1. lanthanum carbide (LaC₂) in Fmmm: DFT (PBEsol) B0 102 GPa; vs experiment: LaC2 (tetragonal CaC2-type, I4/mmm): bulk modulus 76.3 GPa (300 K, synchrotron powder XRD in diamond anvil cell)
2. Hg3Zn3Te5Se in P31m: PET-MAD-S 1.6 (machine-learned potential) B0 43 GPa
3. CsLaNF in R3m: RPBE B0 45 GPa
4. Li₃Cl₂I in I4/mmm: DFT-LDA B0 32 GPa